{"formula": "cubic perovskite lanthanum aluminium oxide", "case": "-1.5% uniaxial strain parallel to [110]", "xc": "HSE06", "theoretical energy band gap [eV]": 4.66, "experimental value": "unstrained LaAlO3 (perovskite, R-3c): band gap 5.6 eV"}
{"formula": "Ga₄AlAs₅", "sg": "I4̄", "case": "biaxially strained by -1.6% in the (001) plane", "xc": "PBEsol", "theoretical E_g (direct) [eV]": 0.757, "experimental value": "Al0.2Ga0.8As (alloy, F-43m): band gap 1.76 eV (film, low temperature, -400 mV bias, photocurrent onset)"}
{"formula": "bcc elemental barium", "xc": "PBEsol", "volume per atom [Å^3/atom]": 58.7, "experimental value": "volume 62.50 Å³/atom (5 K, diffraction)"}
{"formula": "Fe4Co2PtNi", "sg": "C2/m", "xc": "PBE", "lattice parameter a [Å]": 8.925, "lattice parameter b [Å]": 5.134, "unit-cell parameter c [Å]": 4.449, "density [g/cm3]": 10.25, "mean distance to the closest neighbouring atom [Å]": 2.534, "conventional-cell β [°]": 108.9}